{"compound": "zinc-blende boron phosphide", "system": "at 10 GPa", "method": "PBE", "bulk modulus B [GPa]": 199, "experiment": "BP (zinc blende, F-43m) at ambient pressure: bulk modulus 173 GPa (elastic measurements)"}
{"compound": "zinc-blende GaAs", "space_group": "F-43m", "method": "PBE", "calculated direct gap Eg,dir [eV]": 0.478, "experiment": "band gap 1.42 eV (zincblende, 300 K, spectroscopic ellipsometry)"}
{"compound": "tetragonal silicon dioxide", "space_group": "I41/amd, No. 141", "method": "AM05", "calculated direct gap Eg,dir [eV]": 6.835, "experiment": "SiO2 (P42/mnm): optical gap 8.75 eV (single crystal, 290 K, optical absorption threshold)"}
{"compound": "body-centered cubic molybdenum", "system": "+0.8% biaxial strain in the (001) plane", "method": "PET-OMat-S (machine-learned potential)", "strain energy [meV/atom]": 2.975, "mean in-plane stress (negative in compression) [GPa]": 3.730}
{"compound": "cubic cobalt aluminide", "space_group": "Pm-3m, No. 221", "system": "on the lattice of RuAl", "method": "rev-vdW-DF2", "calculated energy band gap [eV]": 0.00, "experiment": "unstrained CoAl (Pm-3m): band gap 0 eV (metallic, no gap)"}
{"compound": "WAs", "space_group": "I41md", "method": "MS2", "density of electronic states g(E) within roughly 0.2 eV on either side of the Fermi level [states/eV per atom]": 0.616, "mean magnitude of the group velocity on the Fermi surface [10⁵ m/s]": 4.198}
{"compound": "Ag", "space_group": "Fm-3m", "method": "r2SCAN", "bulk resistivity at room temperature [μΩ-cm]": 1.8, "experiment": "resistivity 1.63 μΩ cm (293 K)"}
{"compound": "tetragonal ordered K0.5Na0.5H", "space_group": "P4/mmm, No. 123", "method": "PBEsol", "bulk modulus B [GPa]": 18}
{"compound": "cubic ordered Mg0.75Zn0.25O", "space_group": "Pm-3m, No. 221", "method": "PBEsol", "bulk modulus B [GPa]": 168}
{"compound": "tetragonal ordered Cd0.5Zn0.5S", "space_group": "P-4m2, No. 115", "system": "+1.2% biaxial strain in the (001) plane", "method": "PBE+D3(BJ)", "calculated energy band gap [eV]": 1.62}
{"compound": "rhombohedral TiMoVC2", "space_group": "R3m, No. 160", "method": "PBEsol", "bulk modulus B [GPa]": 248}
{"compound": "rhombohedral CaGa2", "space_group": "R-3m, No. 166", "method": "PBEsol", "(ρλ)_c [10⁻¹⁶ Ω m²]": 23.07}